Calculated properties

Crystal; Space group; System; observed; Functional; Remark; Result
SnIn2Cr10Ge3; Fmm2, no. 42; -; -; PBE; -; magnetic moment 0.00 μB/atom
LaAs2FeO6; R3, no. 146; on the lattice of LaSb2FeO6; -; PBEsol; -; "mean distance to the nearest neighbour 1.905 Å; mean distance from the As site to its 3 nearest neighbours 1.844 Å"
TiZrMn2O6; R3, no. 146; -1.5% biaxial strain in the (0001) plane; -; PBE; -; magnetic moment 0.00 μB/atom
RhHfGe; P-62m, no. 189; -; -; PBE; -; density of states within about 0.2 eV of the Fermi level 0.684 states/eV per atom
CdMnS2; Cm; +2.4% uniaxial strain along [100]; -; LDA; -; electron effective mass 0.23 m_e
BST50 (BaSrTi2O6); P4/mmm, no. 123; P4/mmm order with 33% unlike pairs; -; PET-OMat-S (machine-learned potential); -; energy relative to the Fm-3m order -6.324 meV/atom
Al2Ga4InYN8; Pm, no. 6; +2.4% uniaxial strain along [100]; -; PET-MAD-S 1.6 (machine-learned potential); -; volume 12.5 Å³/atom
SnSi7; P-43m, no. 215; -; -; LDA; -; "Vickers hardness (empirical estimate) 8.221 GPa; longitudinal speed of sound in a polycrystal 7.193 km/s; transverse speed of sound in a polycrystal 4.199 km/s; elastic Debye temperature 501.0 K"
nickel(II) oxide (NiO); R-3m, no. 166; +3% biaxial strain in the (0001) plane, other dimensions held; -; PBE; -; "mean distance to the nearest neighbour 2.138 Å; shortest distance from O to its first shell of neighbours 2.138 Å; longest distance from O to its first shell of neighbours 2.138 Å"
delafossite copper indium oxide; -; -1.6% biaxial strain in the (10-10) plane; -; PBE; -; calculated smallest direct gap 0.692 eV
Ni2CoMn; Pmmm, no. 47; +0.5% uniaxial strain along [100]; -; SevenNet-0 (machine-learned potential); -; volume 11.1 Å³/atom
manganese(II) sulfide (MnS); R-3m, no. 166; +3% biaxial strain in the (10-10) plane, other dimensions held; unstrained MnS (Fm-3m): ordered moment 4.54 μB (powder, for Mn, 4.2 K, neutron diffraction); PBEsol; -; "largest spin moment on one atom 4.126 μB; energy relative to the unstrained cell 16.01 meV/atom; mean in-plane stress, positive in tension 5.250 GPa"
α-PbO2-type SnO2; Pbcn; -1.5% uniaxial strain along [100]; unstrained SnO2 (rutile, P42/mnm): highest zone-centre phonon 777 cm⁻¹ (single crystal, B2g mode); PBEsol; without LO-TO splitting; highest zone-center phonon 717 cm-1
GaIn2P3; P3m1, no. 156; +2% biaxial strain in the (0001) plane; -; PBEsol+D3; -; calculated smallest direct gap 0.333 eV
NbCl5; P21/c; -; NbCl5 (C2/m): formation enthalpy -797.1 kJ/mol (298 K); PET-OMat-S (machine-learned potential); doubtful: it includes the strain energy of another functional's geometry; formation energy -1.43 eV/atom
Al4Co; I4/mmm, no. 139; -; -; PBEsol; -; resistivity times mean free path, ρλ (along c) 10.80 10⁻¹⁶ Ω m²
Ni3Ag3Sn2; Pm; -; -; PBEsol; -; volume 16.8 Å³/atom
TiZrCl8; P2, no. 3; +0.5% biaxial strain in the (001) plane; -; r2SCAN+D3(BJ); doubtful; electron effective mass 5.75 m_e
TaZr3Si3Ge; Pm; -; -; PBEsol; doubtful: the cells may differ in a second way, such as a distortion that only some of them made, so their differences needn't come from the stated change; formation energy -0.83 eV/atom
Ba2ZrPbO6; I4/m; +1.6% biaxial strain in the (001) plane; -; r2SCAN; -; "energy relative to the unstrained cell 6.001 meV/atom; mean in-plane stress, positive in tension 4.153 GPa"
HfTiGe2; Pmma; -3.6% uniaxial strain along [001]; -; PBEsol; doubtful; energy relative to the unstrained cell 6.384 meV/atom
Co2NiSi6; P-3m1; -1% biaxial strain in the (0001) plane; -; PET-OMat-S (machine-learned potential); -; "energy relative to the unstrained cell 2.190 meV/atom; mean in-plane stress, positive in tension -2.726 GPa"
WZr4Si5; R-3m, no. 166; -; -; PBEsol; doubtful; density of states within about 0.2 eV of the Fermi level 0.385 states/eV per atom
Li2PtF6; P42/mnm; +3% biaxial strain in the (001) plane; -; PBE; -; "energy relative to the unstrained cell 5.974 meV/atom; mean in-plane stress, positive in tension 2.590 GPa"